Calculated properties

r²SCAN predicts that MoRh2B2 (P31) has a cell volume per atom of 10.9 A^3/atom. HSE gives AlTlF4 (C2/c, monoclinic) a cell volume per atom of 14.2 A^3/atom. Experiment gives AlTlF4 (P4/mmm) a volume of 14.36 Å³/atom (diffraction).